Simulation summary

SrNi4O8 in No. 166
functional: CHGNet 0.3.0 (machine-learned potential)
remark: without LO-TO splitting
highest Γ-point phonon frequency: 521 cm^-1

Ba2CoZnN2 in Pmmm
functional: HSE06
average volume per atom: 20.2 A^3/atom

Co5PtAl6 in No. 65
functional: LDA
DOS near EF (about ±0.4 eV): 0.565 states/eV per atom
spin polarization near EF: 9.50 %
maximum atom-resolved spin moment: 0.207 μ_B

MoO3 in No. 191
functional: TM
average volume per atom: 10.8 A^3/atom
expt.: MoO3 (Pnma): volume 12.69 Å³/atom (diffraction)

ZnTe in No. 181, (10-10) in-plane biaxial strain of -1%
functional: GGA-PBEsol
average volume per atom: 24.8 A^3/atom
expt.: unstrained ZnTe (F-43m): volume 28.22 Å³/atom (diffraction)

C5H12Cl2N4OZn in No. 2, under 6 GPa pressure
functional: r2SCAN+D3(BJ)
CBM effective mass: 2.07 mₑ

AlTaNb2W4 in No. 12
functional: AM05
DOS near EF (about ±0.2 eV): 0.534 states/eV per atom

MgGaAlSe2TeS in No. 1
functional: HSE06
theoretical direct gap Eg,dir: 2.861 eV

MnNi5 in No. 189, (0001) in-plane biaxial strain of -0.75%
functional: GGA-PBEsol
theoretical bandgap energy: 0.00 eV

hexagonal WC in No. 187
functional: HISS
DOS near EF (about ±0.2 eV): 0.067 states/eV per atom
Hill shear modulus: 345.6 GPa
Hill-averaged Young's modulus: 826.0 GPa
single-crystal elastic constant C11: 842.2 GPa
single-crystal elastic constant C12: 266.8 GPa
single-crystal elastic constant C13: 177.4 GPa
expt.: shear modulus 262 GPa (298 K), Young's modulus 708.04 GPa (ceramic, hot-pressed), C11 720 GPa (single crystal, ultrasonic pulse-echo), C12 254 GPa (single crystal), C13 267 GPa (single crystal)

Ti2CrIr2NiIn2 in No. 115
functional: LDA
enthalpy of formation: -0.36 eV per atom

Ga10N8AsP in C222
functional: TPSS
DOS near EF (about ±0.4 eV): 0.062 states/eV per atom

Ir2CoPdSi2 in No. 156, (0001) in-plane biaxial strain of -1%
functional: r²SCAN
unit-cell edge length a: 3.998 angstrom
cell parameter along the c axis: 11.34 angstrom
crystal density: 12.82 g/cm³
mean nearest-neighbor separation: 2.424 angstrom
minimum first-shell distance around Co: 2.327 angstrom
distance from Co to its farthest first-shell neighbor: 2.889 angstrom

AgAuAl2O4 in P-6m2
functional: r²SCAN
theoretical bandgap energy: 0.76 eV

SnPt2S2Se4 in P3m1, +1.5% uniaxial strain along [0001]
functional: r2SCAN+D3(BJ)
unit-cell edge length a: 3.694 angstrom
cell parameter along the c axis: 16.82 angstrom
crystal density: 7.427 g/cm³
mean nearest-neighbor separation: 2.525 angstrom
minimum first-shell distance around S: 2.432 angstrom
distance from S to its farthest first-shell neighbor: 2.589 angstrom

Al5As4Sb in No. 82
functional: GFN1-xTB (tight binding)
average volume per atom: 22.3 A^3/atom